Calculations on Ag5Al2 (space group C2/c) with DFT-PBEsol yield a ΔEf of -0.1 eV per atom.
With rev-vdW-DF2, we obtain for Ge6 Pt1 Se3 Te4 (space group #160) an average DOS within approximately ±0.4 eV of the Fermi level of 0.299 states/eV per atom.
With DFT-r2SCAN, we obtain for Ca6SiGeO2 (space group P4/mmm) a G_VRH of 55.59 GPa, an E_VRH of 130.0 GPa, an elastic stiffness coefficient c11 of 142.3 GPa, an elastic stiffness coefficient c12 of 26.93 GPa and an elastic stiffness coefficient c13 of 26.98 GPa.
Calculations on As1 Cl3 (space group #148) (at 2 GPa) with rev-vdW-DF2 (remark: without LO-TO splitting) yield a highest-frequency Γ mode without LO–TO splitting of 355 cm-1.
With DFT-r2SCAN, we obtain for Ga1 In3 N2 Sb2 (space group #6) (remark: doubtful: the average over energy may be far from the value at the Fermi level itself, and can even change the other way) an average DOS within approximately ±0.2 eV of the Fermi level of 0.280 states/eV per atom.
Calculations on the Ag-Pd-Zn compound AgPd2Zn (space group #225) (initial structure: I4/mmm) with DFT-PBEsol (remark: doubtful: differences from other cells or methods may come from unequal k-meshes, smearings or other settings) yield a G_VRH of 38.06 GPa, an E_VRH of 105.8 GPa, an elastic stiffness coefficient c11 of 179.3 GPa, an elastic stiffness coefficient c12 of 151.8 GPa and an elastic stiffness coefficient c44 of 72.92 GPa.
Calculations on HNiO2 (space group Pmn21) with rev-vdW-DF2 yield a power reflection coefficient at 589 nm of 36.95 %, a refractive index at a wavelength of 589 nm of 2.479, an extinction coefficient k at 589 nm of 1.903, a refractive index at a wavelength of 193 nm of 0.838 and an extinction coefficient k at 193 nm of 1.049.
Calculations on the Ba-Y-Pt compound BaYPt4 (space group #216) with MACE-MPA-0 (machine-learned potential) yield a B0 of 122 GPa.
With r²SCAN+D3(BJ), we obtain for Se2 Si1 (space group #72) (under uniaxial strain of -0.75% in the [100] direction) (remark: doubtful: it relaxed to a cell whose proportions differ from the given one's by over 8%) a direction-averaged hole mass mh (harmonic mean) of 1.293 m0, a strain energy Es of 0.032 meV atom⁻¹ and a longitudinal stress in uniaxial tension (+) or compression (−) of -0.041 GPa.
Calculations on α-CsPbI3 with GW (G₀W₀@PBE) yield a calculated bandgap of 2.1 eV.
With HSE12, we obtain for Br1 Cs2 F6 Fe1 (space group #139) (under uniaxial strain of +1.2% in the [110] direction) a calculated bandgap of 3.7 eV.
Calculations on Br2 Cl1 Na3 (space group #164) with SevenNet-l3i5 (machine-learned potential) yield a ΔEf of -1.7 eV per atom.
With DFT-PBEsol, we obtain for the Ta-Fe compound Ta3Fe (space group #223) a B0 of 232 GPa.
With MACE-MPA-0+D3(BJ) (machine-learned potential), we obtain for the zinc aluminum selenide ZnAl2Se4 (space group #166) ((0001) plane strained biaxially by +1%) an atomic volume of 24 Å³/atom. In the lab, unstrained ZnAl2Se4 (I-4) shows a volume of 23.58 Å³/atom (diffraction).
With r²SCAN-L, we obtain for TaW4Cr4 (space group I4/mmm) (at 12 GPa) an average DOS within approximately ±0.2 eV of the Fermi level of 0.532 states/eV per atom.
With SOGGA, we obtain for Mn3B (space group I-42m) (remark: doubtful: it includes the strain energy of another functional's geometry) a ΔEf of -0.4 eV per atom.
With HSE12, we obtain for the barium iron oxide BaFe4O7 (space group #176) (under uniaxial strain of +0.75% in the [1-100] direction) (remark: not the ground state) a total magnetic moment per atom of 1.7 μ_B/atom.
With mBEEF, we obtain for the Pd-Ni-Au compound Pd6NiAu (space group #123) (NSP calculation) an average DOS within approximately ±0.4 eV of the Fermi level of 1.621 states/eV per atom.
Calculations on the Zr-Ta-Nb compound ZrTaNb (space group #156) ((0001) plane strained biaxially by -2.4%) with DFT-r2SCAN yield a power reflection coefficient at 589 nm of 58.81 %, a refractive index at a wavelength of 589 nm of 2.103, an extinction coefficient k at 589 nm of 3.285, a refractive index at a wavelength of 193 nm of 1.056 and an extinction coefficient k at 193 nm of 2.877.
Calculations on the tungsten oxide WO3 (space group #182) with HSE06+BSE yield a 50th-percentile optical transition energy of 4.229 eV.
With DFT-PBEsol, we obtain for FeCo3Ni3 (space group P63/m) (-1.2% biaxial strain in the (0001) plane) an average DOS within approximately ±0.4 eV of the Fermi level of 0.808 states/eV per atom, a spin polarization ratio near the Fermi energy of -47.26 %, a maximum spin magnetic moment on a single atom of 2.581 μ_B, a strain energy Es of 5.026 meV atom⁻¹ and a mean in-plane stress σ∥ (positive = tensile) of -6.363 GPa.
Calculations on Mo2 S1 Se3 (space group #11) with HSE06+D3 yield an atomic volume of 20 Å³/atom.
Calculations on the bismuth chromium iodide BiCrI6 (space group #5) with LDA (VWN) yield a total magnetic moment per atom of 0.4 μ_B/atom.
With PET-OMAD-S (machine-learned potential), we obtain for the magnesium nickel oxide Mg2NiO4 (space group #74) (remark: without LO-TO splitting) a highest-frequency Γ mode without LO–TO splitting of 687 cm-1.
Calculations on Hg2 Mg2 S1 Se3 (space group #156) with GLLB-SC yield an effective mass of electrons of 0.10 m0.
Calculations on Bi1 O7 Sb1 Te2 (space group #15) with MACE-MPA-0 (machine-learned potential) yield a ΔEf of -1.3 eV per atom.
Calculations on MgHg3Te4 (space group P-4m2) with TASK yield an effective mass of electrons of 0.06 m0.
Calculations on the scandium iron carbide ScFeC2 (space group #38) (same cell size and shape as ErFeC2) with DFT-PBEsol (remark: doubtful) yield a total magnetic moment per atom of 0.2 μ_B/atom.
Calculations on the W-Mo-Pt compound W2MoPt (space group #166) with DFT-r2SCAN yield a ΔEf of 0.2 eV per atom.
Calculations on the Cr-Pt-Cu compound CrPt2Cu (space group #123) with PBEsol+DMFT yield a maximum dynamically screened moment of a d shell in the paramagnetic state of 2.911 μ_B and a max. d-shell μ_inst of 3.311 μ_B.
Calculations on the cesium sodium vanadium oxide CsNa2VO4 (space group #121) with DFT-r2SCAN yield an effective mass of electrons of 1.91 m0.
Calculations on Mg4Sn3Se5Te2 (space group R3m) with DFT-r2SCAN yield an a-axis lattice constant of 4.118 angstrom, a lattice parameter c of 71.57 angstrom, a calculated density of 5.230 g/cm3 and an average nearest-neighbor distance ⟨dNN⟩ of 2.880 angstrom.